DFT results

When KCuSe (P63/mmc) is calculated with HSE12, the computed band gap is 1.69 eV.
We ran MN15-L on tetragonal Ti2Ru (P4/mmm, #123) and found that its computed band gap is 0.00 eV.
We ran vdW-DF-cx on monoclinic Ba2LaTaO6 (C2/m, #12) and found that its computed band gap is 3.57 eV.
When zinc blende gallium(III) antimonide (F-43m, #216) is calculated with DFT (LDA), the computed band gap is 0.00 eV. Experiment gives it a band gap of 0.7 eV (cubic, 300 K).
We ran HSE03 on rhombohedral CsCu4P3 (R-3m, #166) and found that its computed band gap is 0.00 eV.
We ran DFT (LDA) on tetragonal BaSr3Ni4Si4 (I4mm, #107) (+1.5% biaxial strain in the (100) plane) and found that its computed band gap is 0.00 eV.
We ran hybrid DFT (HSE06) on thortveitite-type In2Ge2O7 (C2/m) and found that its computed band gap is 3.89 eV. In experiments on it, the band gap is 4.43 eV.
We ran HSE06+D3 on N (P-1) and found that its computed band gap is 9.09 eV. When N2 (Pa-3) is measured, the optical gap is 8.5 eV (film, 6 K, VUV absorption).
When trigonal Li3ScAs2 (P-3m1, #164) (on the lattice of Li3YAs2) is calculated with hybrid DFT (HSE06), the computed band gap is 0.49 eV.
We ran hybrid DFT (HSE06) on orthorhombic Mg2TaN3 (Cmc21, #36) and found that its computed band gap is 4.17 eV.
When Cs2AuH (R-3m) is calculated with WC, the computed band gap is 1.73 eV.
When YBiO2I2 (P4mm) (+2% biaxial strain in the (001) plane) is calculated with HSE06+D3(BJ), the computed band gap is 2.63 eV.
We ran evGW@r2SCAN on InAl7N5AsP2 (Pm) (+2% uniaxial strain along [010], other dimensions held) and found that its computed band gap is 0.97 eV.
When trigonal InGaAlN3 (P3m1, #156) (+2% uniaxial strain along [0001]) is calculated with r2SCANh, the computed band gap is 1.69 eV.
We ran hybrid DFT (HSE06) on rhombohedral thallous hexafluorophosphate (R-3m, #166) (+0.8% biaxial strain in the (0001) plane) and found that its computed band gap is 7.35 eV.
We ran hybrid DFT (HSE06) on rhombohedral CdIrF6 (R-3, #148) and found that its computed band gap is 2.12 eV.